Computed values

At the DFT-PBE level, monoclinic Pb$_6$SSe$_2$Te$_3$ (C2, no. 5) shows a theoretical bandgap energy of 0.58 eV.

At the mBJ level, In2Al8P5Sb5 (Cm) (+4.5% uniaxial strain along [010], other dimensions held) shows a theoretical bandgap energy of 1.21 eV.

At the hybrid DFT (HSE06) level, CuAu-ordered Ga$_2$PAs (P$\bar{4}$m2, no. 115) (using the Al$_2$PAs cell parameters) shows a theoretical bandgap energy of 1.53 eV. In the lab, unstrained GaP0.5As0.5 (alloy, F-43m) shows a band gap of 2.05 eV.

According to WC, cubic GeCO$_4$ (F$\bar{4}$3m, no. 216) has a theoretical bandgap energy of 3.50 eV.

At the HSE06@PBE level, GaPO4 (I-4) (+1.2% uniaxial strain along [110]) shows a theoretical bandgap energy of 6.79 eV. In experiments on unstrained GaPO4 (P3121), the band gap is 7.1 eV.

According to DFT-PBE, NbRu3O8 (Cmmm) (+1% biaxial strain in the (100) plane) has a theoretical bandgap energy of 0.00 eV.

At the r2SCAN0 level, orthorhombic Ta$_2$O$_5$ (Pbam, no. 55) shows a theoretical bandgap energy of 5.45 eV. In experiments on Ta2O5 (phase not stated), the band gap is 4.0 eV.

At the HSE06@PBE level, theta-Al2O3 (C2/m) (+1.6% biaxial strain in the (001) plane, other dimensions held) shows a theoretical bandgap energy of 6.18 eV. Experimentally, unstrained Al2O3 (θ, C2/m) has a band gap of 7.4 eV.